First-principles data

CaLuCuS3 (Cmcm) was studied in DFT-HSE06, where its magnetic moment equals 0.00 μ_B/atom. Within DFT-r2SCAN, orthorhombic BaKPS₄ (Pnma) is found to have a K0 of 19 GPa. Ca2ZrO4 (Pbam) was studied in DFT-r2SCAN, where its K0 equals 134 GPa. monoclinic NaP₂S₆Sb (P2₁) was studied in DFT-r2SCAN, where its K0 equals 17 GPa. Within DFT-r2SCAN, MnIr4 (I4/m) is found to have a shear modulus μ of 180 GPa and an elastic modulus of 449 GPa. monoclinic Al₂GaP₃ (Cc) was studied in DFT-r2SCAN, where its formation energy from the elements equals -0.67 eV atom⁻¹. Within DFT-r2SCAN, rhombohedral N₅ScTi₄ (R3̄m) is found to have a K0 of 279 GPa. The (203) face of tetragonal Co₄NiZr₅ (P4/mmm) was studied in DFT-r2SCAN, where its surface energy σ equals 2.31 J/m². tetragonal GaO₆TaTi (P4₂nm) was studied in DFT-r2SCAN, where its mass density equals 6.80 g/cc, its formation energy ΔEcp relative to the most competing phases equals 23 meV/atom and its cohesive energy per atom equals 6.46 eV atom⁻¹. Within DFT-r2SCAN, the (121) face of triclinic Cu₃Mo₂O₉ (P1̄) is found to have a surface energy σ of 0.44 J/m². The (10-10) surface of CoZn3 (P63/mmc) was studied in DFT-r2SCAN, where its surface energy σ equals 1.09 J/m². LiNiSnO4 (Imma) was studied in r²SCAN+U, where its K0 equals 115 GPa. Within DFT-r2SCAN, cubic BaO₆SbSrY (F4̄3m) is found to have a magnetic moment of 0.00 μ_B/atom. Within r²SCAN+U, triclinic AsNiO₃ (P1) is found to have a shear modulus μ of 49 GPa and an elastic modulus of 126 GPa. Within DFT-r2SCAN, the (100) face of orthorhombic ordered Mg₀.₅Cd₀.₅ (Pmma) is found to have a vacuum work function of 4.01 eV. monoclinic Al₂Ga₂Mn₃ (C2/m) was studied in DFT-r2SCAN, where its magnetic moment equals 0.00 μ_B/atom. Within DFT-r2SCAN, rock-salt CaO (Fm-3m) is found to have a magnetic moment of 0.00 μ_B/atom. Within DFT-HSE06, Ag2SnTeSe2 (Cc) is found to have a computed band gap of 0.70 eV. Within DFT-r2SCAN, orthorhombic AlGdY (Pnma) (remark: the magnetic order is undecided) is found to have a magnetic moment of 2.65 μ_B/atom. tetragonal Cr₃P (I4̄) was studied in r²SCAN+DMFT at 600 K with a fixed double counting, paramagnetic, where its DMFT gap in the paramagnetic phase equals 0.0 eV, its largest DMFT instantaneous on-site magnetic moment (z component) equals 2.18 μB and its maximum persistent local magnetic moment along one axis in the paramagnetic state (DMFT) equals 0.56 μB. tetragonal NiTc (I4₁/amd) was studied in DFT-r2SCAN, where its K0 equals 284 GPa. Within PBEsol+DMFT at 600 K with U = 5.9 eV and a fixed double counting, paramagnetic, Ca6FeSb2 (P-62m) (u: 5.9, double counting: fixed, bands: pbesol, kelvin: 600) is found to have a DMFT gap in the paramagnetic phase of 0.0 eV, a maximum persistent local magnetic moment along one axis in the paramagnetic state (DMFT) of 2.46 μB and a largest DMFT instantaneous on-site magnetic moment (z component) of 2.58 μB. Within r²SCAN+rVV10, the (111) face of cubic AuSbSr₂ (Fm3̄m) is found to have a surface energy σ of 0.65 J/m². orthorhombic GeNTi₃ (Cmcm) was studied in DFT-r2SCAN, where its magnetic moment equals 0.00 μ_B/atom. Within HSE06 fit to orders, TlCuMnS2 (I-4m2) (transition: Néel) is found to have a Néel temperature in the mean-field approximation from a fit to HSE06 energies of magnetic configurations of 491 K, a Curie–Weiss temperature ΘCW from a spin-model fit to HSE06 energies of magnetic orders of -511 K, a spin-wave bandwidth (HSE06, total-energy mapping) of 52 meV and a magnon velocity from HSE06 energy mapping of 21.9 km/s. Sc4AsS3 (R-3m) was studied in r²SCAN+rVV10, where its magnetic moment equals 0.00 μ_B/atom. Experiment gives In2Te4Zn (I-4) a band gap of 1.4 eV (roughly, a direct gap, at an unstated temperature, by optical absorption). defect chalcopyrite In₂Te₄Zn was studied in HSE06+D3, where its computed band gap equals 1.83 eV. Within PBEsol+DMFT at 600 K, paramagnetic, SrMn2F6 (P-31m) is found to have a largest DMFT instantaneous on-site magnetic moment (z component) of 4.93 μB, a maximum persistent local magnetic moment along one axis in the paramagnetic state (DMFT) of 4.92 μB and a paramagnetic bandgap Eg calculated with DMFT of 6.63 eV. Within DFT-HSE06, monoclinic O₆PbTi₂ (C2/m) is found to have a computed lowest direct bandgap of 2.54 eV. MnCo2Ga3 (P4/mmm) was studied in DFT-r2SCAN, where its largest site-resolved magnetic moment equals 3.33 μB, its magnetization equals 0.00 T, its unsigned degree of spin polarisation at EF equals 0.00 % and its energy of the lowest non-ferromagnetic order relative to the ferromagnetic state equals -9 meV per magnetic atom. rhombohedral Al₂CS (R3̄m) was studied in DFT-r2SCAN, where its atomic volume equals 15.9 Å3/atom. Experiment gives PtS2 (P-3m1) a volume of 18.26 Å³/atom (diffraction). 1T-PtS₂ (P3̄m1) was studied in r²SCAN+rVV10, where its atomic volume equals 18.7 Å3/atom.